DFT results

Cs4SiBr3 [P-42m] was studied in HSE06, where its computed energy gap equals 1.51 eV.

SrCu₂Ni₂F₁₂ [Pn3̄, No. 201] was studied in r2SCAN+U, where its shear modulus G equals 48 GPa and its modulus of elasticity equals 107 GPa.

Within r²SCAN, ScW₂CoB₃ [Cmcm, No. 63] (remark: the magnetic order is undecided) is found to have a largest atomic magnetic moment of 0.23 μB, a volume magnetization μ_0M of 0.00 T, a magnitude of the spin polarization at the Fermi level of 0.00 % and an energy advantage of parallel spin alignment over the best alternative arrangement of -1 meV per magnetic atom.

Within r²SCAN, HfTiMn3Si [P63mc] is found to have a D_calc of 8.09 g/cm^3, an energy relative to competing phases of 35 meV per atom, an E_coh of 4.63 eV/atom and a density of states at the Fermi energy of 0.59 per eV per atom.

Ge2IrO6 [P21/c] was studied in r²SCAN, where its largest atomic magnetic moment equals 0.32 μB, its volume magnetization μ_0M equals 0.00 T and its energy advantage of parallel spin alignment over the best alternative arrangement equals -22 meV per magnetic atom.

Within r²SCAN, NiPd₃Cu₂ [P4/mmm, No. 123] (remark: the magnetic order is undecided) is found to have a largest atomic magnetic moment of 1.10 μB, a volume magnetization μ_0M of 0.22 T, a magnitude of the spin polarization at the Fermi level of 64 % and an energy advantage of parallel spin alignment over the best alternative arrangement of 3 meV per magnetic atom.

Within r²SCAN, Ti₁₇MnO₃ [R3m, No. 160] is found to have an average volume per atom of 15.1 Å³ per atom.

K2V2S5 [C2/c] (u: 7.0, double counting: following, bands: r2scan, kelvin: 600) was studied in r2SCAN+DMFT at 600 K with U = 7 eV, paramagnetic, where its DMFT spectral gap in the paramagnetic state equals 0.0 eV, its largest long-lived local moment of the paramagnet along a single axis from dynamical mean-field theory equals 0.85 μB and its largest unscreened (instantaneous) local moment along one axis within DMFT equals 1.84 μB.

Ti3OsReO10 [P-421m] was studied in r2SCAN+U, where its formation energy from the elements equals -2.51 eV/atom.

WB₆ [P1̄, No. 2] was studied in r²SCAN, where its formation energy from the elements equals -0.11 eV/atom.

Within r²SCAN, rock-salt chromium monoselenide [Fm3̄m, No. 225] is found to have a formation energy from the elements of -0.70 eV/atom.

In the lab, GeS2 (Fdd2) shows a volume of 24.82 Å³/atom (diffraction). Within r2SCAN+rVV10, orthorhombic GeS2 [Fdd2] is found to have an average volume per atom of 25.3 Å³ per atom.

ZrTiCr₂SnGe [Pmc2₁, No. 26] was studied in r²SCAN, where its largest atomic magnetic moment equals 3.05 μB, its volume magnetization μ_0M equals 0.04 T and its magnitude of the spin polarization at the Fermi level equals 1 %.

AlSi₆ [Pmm2, No. 25] was studied in r²SCAN, where its net spin moment equals 0.00 μ_B/atom.

Within r2SCAN+DMFT at 600 K with a fixed double counting, paramagnetic, CoRhBi [I4̄m2, No. 119] (double counting: fixed, bands: r2scan, kelvin: 600) is found to have a DMFT spectral gap in the paramagnetic state of 0.0 eV, a largest long-lived local moment of the paramagnet along a single axis from dynamical mean-field theory of 1.38 μB and a largest unscreened (instantaneous) local moment along one axis within DMFT of 1.79 μB.

When Ni2O3 (phase not stated) is measured, the density is 4.8 g/cm³. dinickel trioxide (Ni₂O₃) [Fddd, No. 70] was studied in r2SCAN+U, where its D_calc equals 5.68 g/cm^3 and its energy relative to competing phases equals 139 meV per atom.